Computed values

Compound & Space group & Method & Remark & Result & experiment \\
\hline
orthorhombic TbMnO$_{3}$ & - & vdW-DF-cx & - & unit-cell parameter a 5.828 Å; unit-cell parameter b 7.330 Å; lattice parameter c 5.219 Å & a = 5.831, b = 7.403, c = 5.297 Å (diffraction, on the paper's own axes) \\
Be4B & P4/nmm & PBE+D3 & - & bulk modulus B$_{0}$ 149 GPa & bulk modulus 132 GPa (ceramic, contains BeO and BeB2 impurities and some porosity) \\
alpha-Ti & P63/mmc & revPBE+D3 & - & bulk modulus B$_{0}$ 124 GPa & bulk modulus 105.1 GPa (α (hcp)) \\
EuMg2Sb2 & P-3m1 & r2SCAN0 & in its own antiferromagnetic order & net magnetic moment μ 0.00 μ_B/atom & saturation moment per atom 1.4 μB (trigonal CaAl2Si2-type, single crystal, in a saturating field, 1.8 K, isothermal magnetization up to 5.5 T) \\